{"compound": "B2 RuAl", "space_group": "Pm-3m", "experiment": "volume = 13.39 Å³/atom (diffraction)", "method": "DFT-r2SCAN", "cell volume per atom [A^3/atom]": 13.3}
{"compound": "(11-20) InGa3AlP5 surface", "space_group": "No. 160", "system": "5.9 Å film", "method": "DFT-PBEsol", "γ_surf [J/m^2]": 0.88}
{"compound": "K2WBr5Cl", "space_group": "No. 107", "method": "DFT-PBE", "cell volume per atom [A^3/atom]": 32.0}
{"compound": "La2YScO6", "space_group": "No. 8", "method": "DFT (LDA)", "ΔE_f [eV/atom]": -3.73}